Computed values

rhombohedral BiSbF6 (R3) by r²SCAN+rVV10 -> formation energy -2.5 eV per atom
ThSn2 (Cmcm) by DFT (r2SCAN) -> density ρ 9.09 g/cm³, energy above the convex hull of competing phases -56 meV per atom, cohesive energy of the solid 4.74 eV per atom, density of states at the Fermi level 0.35 per eV per atom
orthorhombic Au2Ca (Imma) by anisotropic Eliashberg theory in PBEsol -> anisotropic Eliashberg Tc 0.0 K
HgAl2S4 (I-4) by DD-r²SCANH with spin-orbit coupling -> energy by which the lowest direct gap exceeds the band gap with the DD-r2SCANH functional 0.09 eV
YSb (P63/mmc) by DFT (r2SCAN) -> formation energy -1.4 eV per atom; vs lab value: YSb (NaCl type, Fm-3m): formation enthalpy -53 kcal/mol
KNaTeO4 (Pmc21) by DFT (r2SCAN) -> formation energy -1.5 eV per atom
β-yttrium sulfide fluoride by DFT (r2SCAN) -> volume 20 Å^3/atom; vs lab value: volume 19.88 Å³/atom (diffraction)
triclinic AlHgS2 (P-1) by r²SCAN+rVV10 -> formation energy -0.8 eV per atom
tetragonal Ag2KPS4 (I-42m) by DFT (r2SCAN) -> density ρ 3.79 g/cm³, energy above the convex hull of competing phases -19 meV per atom, cohesive energy of the solid 3.32 eV per atom
monoclinic TbRb3F6 (P2_1/c) by DFT (r2SCAN) -> static relative permittivity 8
orthorhombic RhMgKF6 (Pna2_1) by rev-vdW-DF2 -> total magnetic moment per atom 0.0 Bohr magnetons per atom
Pa (Fm-3m) by PET-OMat, quasi-harmonic to first order (on a structure that the potential relaxed and DFT didn't) -> MLIP-predicted CLTE at T = 300 K, averaged over the three axes 7.6 10⁻⁶/K, average coefficient of linear thermal expansion between 300 and 1000 K from a machine-learned interatomic potential 7.7 10⁻⁶/K, mean Grüneisen constant at 300 K using a machine-learned force field 1.12, axial thermal expansivity along a at T = 300 K using a machine-learned force field 7.6 10⁻⁶/K, coefficient of thermal expansion in the b direction at 300 K calculated with a machine learning interatomic potential 7.6 10⁻⁶/K, MLIP-predicted c-axis CTE at 300 K 7.6 10⁻⁶/K; vs lab value: Pa (I4/mmm): linear thermal expansion coefficient 11.2 10⁻⁶/K (298 K); Pa (body-centred tetragonal, I4/mmm): linear thermal expansion coefficient 9.7 10⁻⁶/K (298 K)
orthorhombic InAg2S2I (Pnma) by r²SCAN+rVV10 -> density ρ 5.58 g/cm³, energy above the convex hull of competing phases 14 meV per atom, cohesive energy of the solid 3.21 eV per atom
orthorhombic Ge2SCl2 (Cmcm) by r²SCAN+rVV10 -> calculated Kane parameter Ep for the transition across the lowest direct bandgap 3.17 eV, calculated absorption onset offset E_onset − Eg 0.00 eV
tetragonal Sn2SrBrF5 (P4mm) by the Bethe-Salpeter equation (on r²SCAN's bands) -> lowest singlet exciton binding energy from the Bethe–Salpeter equation 0.255 eV, E(first bright exciton) − E(S1) 0.000 meV, splitting between the lowest singlet and the first non-dark singlet 0.000 meV, singlet–triplet exchange splitting of the lowest exciton 71.2 meV
cubic RhYbH3 (Pm-3m), element: Rh by PBEsol, harmonic -> lowest Γ-point optical phonon frequency (PBEsol, negative if imaginary) 106 cm⁻¹, highest zone-centre vibrational frequency in PBEsol neglecting LO–TO splitting 1280 cm⁻¹, PBEsol-calculated frequency of the lowest-lying cell-doubling phonon (negative for an unstable mode) 68 cm⁻¹, PBEsol frequency of the most unstable phonon mode (negative, or 0 if no mode is unstable) 0 cm⁻¹, PBEsol highest phonon frequency ω_max 1505 cm⁻¹, average phonon frequency (PBEsol) 580 cm⁻¹
orthorhombic MoCs2O2F4 (Imm2) by DFT (r2SCAN) -> density ρ 4.08 g/cm³, cohesive energy of the solid 4.60 eV per atom
tetragonal Th3Ge2 (P4/mbm) by DFT (r2SCAN) -> total magnetic moment per atom 0.0 Bohr magnetons per atom
monoclinic AuPd2K3H7 (P2/m) by r²SCAN+rVV10 -> volume 14 Å^3/atom
orthorhombic PbSbO2Br (Cmcm) by r²SCAN+rVV10 -> formation energy -1.4 eV per atom
trigonal SnSiF6 (P3) by r²SCAN, of the electrons alone, at long wavelengths -> index of refraction (n) 1.579, Δn 0.006
tetragonal RuYAsO (P4/nmm) by DFT (r2SCAN) -> density of states at the Fermi level 0.236 per eV per atom
LiRh6SiB3 (P-6m2) by anisotropic Eliashberg theory in PBEsol -> anisotropic Eliashberg Tc 1.6 K
hexagonal KGeP (P6_3mc) by r²SCAN+rVV10 -> volume 25 Å^3/atom
RbLiTiO3 (Cmcm) by DFT (PBEsol) -> calculated direct gap Eg^dir 3.47 eV
tetragonal BeMgSe2 (I-42d) by DFT (r2SCAN) -> electron Fröhlich coupling constant α 0.72, Fröhlich polaron binding energy for electrons 37.4 meV, Fröhlich coupling constant for holes 1.11, large-polaron binding energy Ep (holes) 57.8 meV, mean longitudinal optical phonon energy ħω_LO 51 meV, optical dielectric constant entering the Fröhlich polaron model 4.94
wolframite indium orthotantalate by hybrid DFT (HSE06) -> calculated energy band gap 5.2 eV
monoclinic Li3Ti4N9 (C2/m) by r²SCAN+D4 -> density ρ 3.69 g/cm³
trigonal IrLi3H2 (P-3m1) by phonons alone in PBEsol, at 300 K -> 300 K mean free path of conduction electrons 10.4 nm
Zr3CdN (Pm-3m) by phonons alone in PBEsol, at 300 K -> 300 K mean free path of conduction electrons 4.0 nm
orthorhombic strontium dichloride (SrCl2) (Pnma) by hybrid DFT (HSE06) -> calculated direct gap Eg^dir 6.80 eV; vs lab value: SrCl2 (Fm-3m): band gap 7.5 eV (Cl K and L2)
rhombohedral NH4GeBr3 (R3) by r²SCAN+rVV10 -> volume 20 Å^3/atom